Lu3In5 (Cmmm), lattice fixed to that of Sc3In5 by MACE-MPA-0 (machine-learned potential) → Hill-averaged shear modulus G_H 34.32 GPa, E_VRH 89.71 GPa, Poisson's ratio (Voigt–Reuss–Hill average) 0.307, polycrystalline longitudinal sound velocity 3.534 km/s, v_t (polycrystal) 1.865 km/s, Debye temperature derived from elastic moduli 217.9 K
C2H6Br5SeTa (Cmc21) by PET-OMat-S+D3(BJ) (machine-learned potential) → Hill-averaged shear modulus G_H 6.41 GPa, E_VRH 15.78 GPa, Poisson's ratio (Voigt–Reuss–Hill average) 0.231
Y4Si2SeS (R3m) by SevenNet-0 (machine-learned potential) → Hill-averaged shear modulus G_H 22.69 GPa, E_VRH 60.48 GPa, c11 77.40 GPa, c12 39.79 GPa, c13 54.54 GPa, c33 107.2 GPa
TiCo (Pnma) by MACE-MPA-0 (machine-learned potential) → Hill-averaged shear modulus G_H 47.74 GPa, E_VRH 128.1 GPa, Poisson's ratio (Voigt–Reuss–Hill average) 0.342, polycrystalline longitudinal sound velocity 5.468 km/s, v_t (polycrystal) 2.680 km/s, Debye temperature derived from elastic moduli 377.8 K; vs observed: TiCo (Pm-3m): shear modulus 54 GPa, Young's modulus 143 GPa, Debye temperature 400 K (from elastic constants, quoted from Siethoff)
ZnPb2S2Se (C2), lattice fixed to that of ZnHg2S2Se by PET-OMAD-S (machine-learned potential) → Hill-averaged shear modulus G_H 20.81 GPa, E_VRH 55.82 GPa, Poisson's ratio (Voigt–Reuss–Hill average) 0.341, polycrystalline longitudinal sound velocity 3.341 km/s, v_t (polycrystal) 1.640 km/s, Debye temperature derived from elastic moduli 194.8 K
In3Al2AsSb4 (C2) by MACE-MPA-0+D3(BJ) (machine-learned potential) → Hill-averaged shear modulus G_H 20.31 GPa, E_VRH 53.88 GPa, Poisson's ratio (Voigt–Reuss–Hill average) 0.326, empirically predicted hardness H_V 3.067 GPa, polycrystalline longitudinal sound velocity 3.898 km/s, v_t (polycrystal) 1.979 km/s
Y2CuZn4Ga3 (P-4m2) by PET-OMat-S (machine-learned potential) → Hill-averaged shear modulus G_H 31.59 GPa, E_VRH 83.60 GPa, c11 115.7 GPa, c12 46.07 GPa, c13 69.94 GPa, c33 108.1 GPa
Pt2Cu2Mn (R-3m), lattice fixed to that of Pt2Cu2Al by PET-OMat-S (machine-learned potential) → Hill-averaged shear modulus G_H 67.97 GPa, E_VRH 178.0 GPa, c11 258.4 GPa, c12 94.54 GPa, c13 109.8 GPa, c33 256.5 GPa